Computed values

When BiGaO3 (R3c) is calculated with DFT (LDA), the volume is 11.6 Å³ per atom.
We ran r2SCAN+D3(BJ) on Rb2SeO2F4 (I4/mmm, No. 139) and found that its volume is 17.0 Å³ per atom.
When rock-salt CaO (Fm-3m) (-1.6% uniaxial strain along [110]) is calculated with rev-vdW-DF2, the volume is 13.9 Å³ per atom. In experiments on unstrained CaO (Fm-3m), the volume is 13.91 Å³/atom (diffraction).
We ran optPBE-vdW on Ba3Fe2S6 (I4/mmm) (remark: not the ground state) and found that its volume is 25.5 Å³ per atom.
When wurtzite BeSe (+1.5% (11-20) biaxial strain) is calculated with DFT (PBEsol), the volume is 17.2 Å³ per atom.
We ran PET-OMat-S (machine-learned potential) on BaCaZnS3 (Cmcm) and found that its volume is 25.2 Å³ per atom.
We ran DFT (LDA) on CuZrGe (P6_3/mmc, No. 194) and found that its volume is 15.7 Å³ per atom.
When YRb3Br6 (R-3, No. 148) is calculated with HSE03, the volume is 42.3 Å³ per atom.